Simulation summary

Compound, Space group, System, Theory, Remark, Result, expt.
Nb2Mo2CN2, Imm2, -, r2SCAN+rVV10, -, density of states within about 0.2 eV of the Fermi energy 0.397 states/eV per atom, -
Ti, Im-3m, -, PBEsol, -, average volume per atom 16.5 Å3/atom, "volume = 17.68 Å³/atom (298 K, diffraction)"
LuMoN2, R-3m, -, vdW-DF-cx, -, density of states within about 0.2 eV of the Fermi energy 0.403 states/eV per atom; average electron speed at the Fermi level 4.400 10⁵ m/s, -
Au2SiS2Se, Imm2, -, PET-OMAD-S (machine-learned potential), -, "Voigt–Reuss–Hill shear modulus 16.51 GPa; isotropic Young's modulus in the Voigt–Reuss–Hill (VRH) scheme 46.01 GPa; ν_VRH 0.393; speed of sound (longitudinal, polycrystalline) 3.590 km/s; isotropic aggregate V_S 1.506 km/s; Debye temperature derived from elastic moduli 182.4 K", -
NiAgF4, Cmmm, -, r2SCAN, -, total magnetic moment per atom 0.17 μ_B/atom, -
dithallium selenide, P-3m1, using the In2Se cell parameters, r2SCAN, -, density of states within about 0.2 eV of the Fermi energy 0.146 states/eV per atom, -
MoVS2Se2, P-6m2, -, SCAN, -, density of states within about 0.2 eV of the Fermi energy 0.286 states/eV per atom; spin polarisation of the electronic states near the Fermi level -36.85 %; maximum local spin moment 1.033 μ_B, -
RbCuSe, P63/mmc, -, PBEsol, without LO-TO splitting, ω_max(Γ) 191 cm⁻¹, -
Sn2SeSO10, C2, at 4.5 GPa, HSE06, -, average volume per atom 13.0 Å3/atom, -
Zn5Al2, C2/c, -, AM05, -, density of states within about 0.4 eV of the Fermi energy 0.290 states/eV per atom, -
Ge2N2O, Cmc21, -2% uniaxial strain along [010], PBEsol, -, cell length a 9.386 angstrom; cell length b 5.668 angstrom; c-axis length 5.128 angstrom; theoretical density 4.609 g/cm^3; average nearest-neighbor distance 1.790 angstrom; minimum first-shell coordination distance d_min of Ge 1.766 angstrom, "Ge2N2O (Cmc21): a = 9.312, b = 5.755, c = 5.105 Å (diffraction, on the paper's own axes)"
C8H12O4, P-1, at 4 GPa, HSE06+D3(BJ), -, average volume per atom 6.9 Å3/atom, "C8H12O4 (P-1) at ambient pressure: volume = 8.54 Å³/atom (298 K, diffraction)"
NaCuCdS2, P3m1, at 4.5 GPa, HSE06, -, calculated VBM–CBM gap 1.47 eV, -
PbTaNO2, Imma, on the lattice of BaTaNO2, PBEsol, -, reciprocal of the direction-averaged inverse hole effective mass 0.327 m₀, -
CoWF6, R-3, -, r2SCAN, -, formation energy from the elements -2.45 eV atom⁻¹, -
Y3Ru2In, P4/mmm, -, LDA, -, average volume per atom 20.5 Å3/atom, -
MgSc3C, Cmmm, -, MACE-MPA-0 (machine-learned potential), -, lowest ω_opt(Γ) (< 0 if imaginary) 104.0 cm⁻¹, -
Ti2MnIn, P4/mmm, at 4 GPa, LDA, -, average volume per atom 14.7 Å3/atom, -
La2YO2, I4/mmm, -, PET-OMat-S (machine-learned potential), -, "elastic constant C44 16.23 GPa; ν_VRH 0.221; speed of sound (longitudinal, polycrystalline) 3.655 km/s; isotropic aggregate V_S 2.188 km/s; Debye temperature derived from elastic moduli 234.9 K", -
SrScS2, R-3m, -, mBEEF, -, average volume per atom 22.1 Å3/atom, -
nickel, Fm-3m, "uniaxial ε_[111] = +1.5%, ε_⊥ = 0", r2SCAN+SOC, -, density of states within about 0.2 eV of the Fermi energy 1.308 states/eV per atom; maximum local spin moment 0.741 μ_B; maximum absolute site-resolved orbital moment m_orb 0.050 μ_B, "unstrained Ni (Fm-3m): ordered moment = 0.6 μB (for Ni, reduced to saturation at 0 K)"
RuNi2Al3, P-3m1, "(11-20) biaxial strain, ε = +1.5%", PBEsol, -, average volume per atom 12.5 Å3/atom, -
RbFeCl3, Pm-3m, -0.75% uniaxial strain along [001], LDA+U, -, total magnetic moment per atom 0.00 μ_B/atom, -
GeSi6C, Amm2, +1.5% uniaxial strain along [001], optB86b-vdW, -, density of states within about 0.2 eV of the Fermi energy 0.086 states/eV per atom, -